DFT results

Crystal & Symmetry & System & Theory & Remark & Result & experiment \\
\hline
Na2TaVSe4 & P-6m2 & (11-20)-oriented surface, 3.5-Å-thick slab & DFT-HSE06 & - & theoretical band gap 0.00 eV & - \\
In2Se5 & I4/m & neutral Se vacancy (4-fold site), 28-atom cell, In-rich & DFT-PBEsol & doubtful & formation energy 1.38 eV & - \\
TaSe2 & R-3m & sheet, 3 layers & LDA+SOC & - & work function 4.99 eV & TaSe2 (P63/mmc): work function 5.5 eV (film, 4 layers, in-situ ultraviolet photoemission) \\
fergusonite LuNbO4 & C2/c & (010)-oriented surface, 10.8-Å-thick slab & DFT-r2SCAN & - & theoretical smallest direct gap 3.928 eV & - \\
NbPdSi & Pnma & Co_Pd, 1 of 8 replaced & DFT-PBEsol & - & substitution energy 0.06 eV & - \\
CsClF & I4/mmm & - & SOGGA & - & theoretical smallest direct gap 3.326 eV & - \\
Sc3Pt7Si4 & P-1 & Nb_Sc (16-fold site), 1 of 6 replaced & DFT-PBEsol & - & density of states within about 0.4 eV of the Fermi level 0.479 states/eV per atom & - \\
Co2ZnSi & Fm-3m & (110)-oriented surface, 5.9-Å-thick slab & vdW-DF3-opt2 & doubtful: it includes the strain energy of another functional's geometry & surface energy 1.92 J/m² & - \\
Ni3Si4 & R-3m & (11-20)-oriented surface, 9.0-Å-thick slab & DFT-r2SCAN & - & work function 4.92 eV & - \\
Sn4Ge3 & P1 & neutral Li interstitial, 28-atom cell & rev-vdW-DF2 & - & density of states within about 0.4 eV of the Fermi level 0.152 states/eV per atom & - \\
RbAgHgSe2 & C2/m & (010)-oriented surface, 8.8-Å-thick slab & HSEsol & - & ionization energy 4.75 eV & - \\
RhPd2Cu5 & I4/mmm & (100)-oriented surface, 9.5-Å-thick slab & MS-PBEl & - & density of states within about 0.2 eV of the Fermi level 0.928 states/eV per atom & - \\
Na2TlNbO4 & I-42m & Sn_Nb, 1 of 4 replaced & DD-r²SCANH & - & theoretical widest gap near the Fermi level 3.296 eV; theoretical gap between filled and empty levels 0.000 eV; net spin moment of the cell 1 μB; largest spin moment on one atom 0.172 μB & - \\
SrY3In4 & P4/mmm & V_In (q = 0), pure-element reservoirs, 32-atom supercell & DFT-PBEsol & doubtful & formation energy 1.49 eV & - \\
VNiGa & P63/mmc & (11-20)-oriented surface, 6.2-Å-thick slab & HSEsol+SOC & - & density of states within about 0.2 eV of the Fermi level 0.402 states/eV per atom & - \\
NaMnCl3 & R-3 & (10-11)-oriented surface, 10.8-Å-thick slab & DFT-r2SCAN & doubtful: the result may have an error that comes from the set-up or the analysis & largest spin moment on one atom 4.563 μB & - \\
FeCo2Pt5Ni2 & P2/m & - & DFT-PBEsol & - & magnetic moment 0.99 μB per atom & - \\
In3Se4 & P-43m & Al_In, x_Al = 16.7% & mBEEF & - & density of states within about 0.4 eV of the Fermi level 0.277 states/eV per atom & - \\
BaRhPdSb2 & - & slab model of the (100) surface, thickness ≈ 9 Å, indices referred to the ordered cell & DFT-PBEsol & - & work function 3.87 eV & - \\
Rh2InSn & - & (100) film, about 9 Å thick ({110} on the underlying cubic axes) & vdW-DF2 & - & theoretical band gap 0.00 eV & - \\
Ta2W & Cmcm & (001)-oriented surface, 9.2-Å-thick slab & HISS & - & theoretical band gap 0.00 eV & - \\
zinc-blende BP & F-43m & Fe substituting for B, 1 in 27 & DD-RSH-CAM & doubtful & theoretical widest gap near the Fermi level 0.251 eV; theoretical gap between filled and empty levels 0.000 eV & undoped BP (zincblende, F-43m): band gap 2.1 eV (300 K) \\
CoNi3 & C2/m & - & DFT-PBEsol & - & density of states within about 0.4 eV of the Fermi level 1.311 states/eV per atom; spin polarisation near the Fermi level -63.74 %; largest spin moment on one atom 1.653 μB & CoNi3 (Fm-3m): ordered moment 1.9 μB (for Co, neutron diffraction) \\
Ca2Pd2TeSeO12 & C2 & - & DFT-r2SCAN & doubtful & hole mass (harmonic mean over directions) 4.641 m_e & - \\